Computed values

RPBE predicts that PbSb2O6-type CaSb2O6 [P-31m] has a mean atomic volume of 14.8 Å^3/atom. When it is measured, the volume is 13.27 Å³/atom (294 K, diffraction).